HSE gives AgI [Fm-3m] a calculated Eg of 1.20 eV. In experiments on AgI (phase not stated), the band gap is 2.8 eV (direct). GGA-PBE gives monoclinic Cr3Se4 ([010] axis strained by +2%, remaining dimensions unchanged) an average distance from each atom to its closest neighbor of 2.560 Å, a minimum distance from Se to its nearest neighbors of 2.521 Å and a distance from Se to its farthest first-shell neighbor of 2.676 Å. RPBE gives TaAlN2 [P-6, #174] (remark: doubtful: it includes the strain energy of another functional's geometry) a formation enthalpy of -0.57 eV per atom. MACE-MPA-0 (machine-learned potential) gives Ba2NbSnO6 [P4/mmm] a V/N of 14.8 Å3/atom. HSE predicts that an ultrathin sheet of Al2SeS has a CBM depth below vacuum of 3.76 eV. r2SCAN+rVV10 gives boron trioxide (B2O3) [R-3c, #167] (remark: doubtful) a hole effective mass mh* harmonically averaged over directions of 1.872 m_0. HSE gives Sc2Ge2Te5 [P-3m1] (+1.6% biaxial strain in the (0001) plane) a calculated Eg of 1.05 eV. SCAN gives BaPbHf2O6 [Pmm2] (+2.4% uniaxial strain along [001], other dimensions held) a calculated minimum direct band gap of 4.166 eV. r²SCAN predicts that CsKNi2F6 [P4/mmm, #123] has a highest spin magnetic moment among all atomic sites of 1.740 μB. non-SCC DFTB (tight binding) predicts that silica (SiO2) [Pna21, #33] (under biaxial strain of +1.5% in the (001) plane) has a V/N of 14.3 Å3/atom. Experiment gives unstrained SiO2 (P3121) a volume of 12.62 Å³/atom (diffraction). r²SCAN predicts that Ca3Fe2Ge4O14 [P321] has a highest spin magnetic moment among all atomic sites of 3.960 μB. vdW-DF-C09 predicts that SrCaRu2O6 [Imm2, #44] has a DOS within ~0.2 eV of EF of 0.587 states/eV per atom, a spin polarisation near the Fermi level of -17.76 % and a highest spin magnetic moment among all atomic sites of 1.170 μB. GLLB-SC predicts that an ultrathin sheet of germanium selenide (GeSe) has a calculated minimum direct band gap of 1.906 eV. r²SCAN gives HfO2 [P42/nmc] a me* of 0.88 m_0. GGA-PBEsol gives TaMoN2 [P-3m1, #164] a V/N of 10.2 Å3/atom. GGA-PBE gives Na2NiO2 [Immm, #71] (remark: doubtful) a static dielectric constant ε0 of 8.9. MS2 gives FePt2 [P-3m1, #164] a DOS within ~0.2 eV of EF of 0.712 states/eV per atom, a Fermi velocity averaged over the Fermi surface of 5.414 10⁵ m/s, a spin polarisation near the Fermi level of -35.10 % and a highest spin magnetic moment among all atomic sites of 3.167 μB. MACE-MPA-0 (machine-learned potential) predicts that PbMgZnN2 [P2/c, #13] has a wavenumber of the lowest-lying optical phonon at the Brillouin zone centre (negative if imaginary) of -129.8 cm-1. GGA-PBE gives HfZr3Au6In6 [I-42m] (-1.6% biaxial strain in the (001) plane) an a of 5.995 Å, a unit cell dimension c of 17.98 Å, a mass density of 11.93 g cm⁻³, an average distance from each atom to its closest neighbor of 2.991 Å, a minimum distance from In to its nearest neighbors of 2.985 Å and a distance from In to its farthest first-shell neighbor of 3.129 Å. LDA (VWN) predicts that ZrNbSi2 [Pmmm, #47] has a DOS within ~0.2 eV of EF of 0.575 states/eV per atom. SevenNet-0 (machine-learned potential) gives Sr3ZrTi2O9 [P-3m1, #164] a stiffness matrix element C44 of 95.62 GPa. SevenNet-0 (machine-learned potential) predicts that Sr2HfRuO6 [P4/mmm, #123] has a stiffness matrix element C44 of 59.15 GPa, a ν_VRH of 0.305, a polycrystalline P-wave velocity of 6.075 km s⁻¹, a transverse sound velocity vt of the polycrystalline aggregate of 3.219 km s⁻¹ and a Debye temperature derived from elastic moduli of 450.6 K. GFN1-xTB (tight binding) predicts that Ti3O5 [C2/m] (-0.5% biaxial strain in the (100) plane) has a DOS within ~0.4 eV of EF of 0.852 states/eV per atom, a strain energy per atom of 0.113 meV per atom and an average in-plane normal stress (+ tensile, − compressive) of -1.115 GPa. MACE-MPA-0 (machine-learned potential) predicts that Mn3Fe2Ni [Pmm2] has a formation enthalpy of 0.02 eV per atom.